| Compound | Symmetry | Method | Remark | Theoretical band gap [eV] | measured |
|---|---|---|---|---|---|
| ditellurium pentoxide | P2₁ | HSE | - | 3.2 | - |
| zinc-blende CdTe | F-43m | r2SCANh | - | 1.6 | band gap = 1.5 eV (zinc blende) |
| Ho6 O12 W1 | R3̄ | HSE | 4f levels left out | 4.6 | - |
| thorium germanate | I4₁/a | DD-RSH-CAM with spin-orbit coupling | - | 7.4 | - |
| Ge1 O8 Si3 | P3₂21 | DD-r2SCANH with spin-orbit coupling | - | 9.6 | - |
| LiCuIn2Se4 | I-4 | HSE | - | 1.6 | LiCuIn2Se4 (alloy, I-42d): band gap = 1.5 eV |
| Ga2 Ge1 Te1 | I4̄2d | HSEsol | - | 1.1 | - |
| scandium tellurite | P2₁/c | HSE | - | 4.7 | - |
| BaCr2O4 | Pmmn | HSE | - | 3.8 | - |
| Ba1 O4 Tl1 V1 | Pnma | HSE | - | 4.7 | - |
| Rb2PdF6 | Fm-3m | HSE | - | 4.6 | - |
| Ga2 O5 Zr1 | Pnma | DD-r2SCANH with spin-orbit coupling | - | 5.3 | - |
| Bi3 In1 O16 Ta4 | P2 | HSE | - | 4.2 | - |
| Sc2GeP | I41/amd | HSE | - | 0.0 | - |
| Be2 Cd1 Hg1 S4 | I4̄2m | r2SCAN+rVV10 | - | 2.0 | - |
| F6 O4 Pb1 Zr3 | Fm3̄m | HSE | - | 4.1 | - |